Calculated properties

GGA-PBE gives rhombohedral CGeSi$_2$ (11$\bar{2}$0) (R3m, #160) (3.6 Å thick film) an ionization energy of 5.01 eV. MACE-MPA-0 (machine-learned potential) gives orthorhombic Al$_2$Zn (001) (Immm, #71) (8.5 Å thick film) a surface energy σ of 0.83 J m⁻². WC gives trigonal Co$_3$FeNi$_3$Pd$_5$ (P31m, #157) a density of states within about 0.4 eV of the Fermi energy of 1.147 states/eV per atom, a spin polarisation of the electronic states near the Fermi level of -65.46 % and a largest atomic spin magnetic moment of 2.915 μ_B. GGA-PBEsol gives HfZrPdPtSi2 (Pmc21) a computed electronic band gap of 0.00 eV. GGA-PBEsol predicts that hexagonal CrGe$_3$La (P6$_3$/mmc, #194) has a length of lattice vector a of 6.129 angstrom, a cell length c of 5.657 angstrom, a theoretical density of 7.378 g/cm^3, an average distance from each atom to its closest neighbor of 2.594 angstrom and an average nearest-neighbor distance around Cr (CN = 6) of 2.474 angstrom. Experiment gives it a = 6.169, c = 5.752 Å (hexagonal perovskite, 5 K, neutron powder diffraction). PBE+D3(BJ) predicts that hexagonal AgNaSn (P6$_3$/mmc, #194) has a density of states within about 0.4 eV of the Fermi energy of 0.371 states/eV per atom. vdW-DF-cx gives a H$_\text{i}^{0}$ center in trigonal CHfNZr (P3m1, #156) (36-atom supercell, referenced to the pure elements) (remark: doubtful: it includes the strain energy of another functional's geometry) a formation energy of 0.45 eV. LDA gives the (100) surface of PdNiSi2 (Pmn21) (8.5 Å film) an electron work function of 4.83 eV.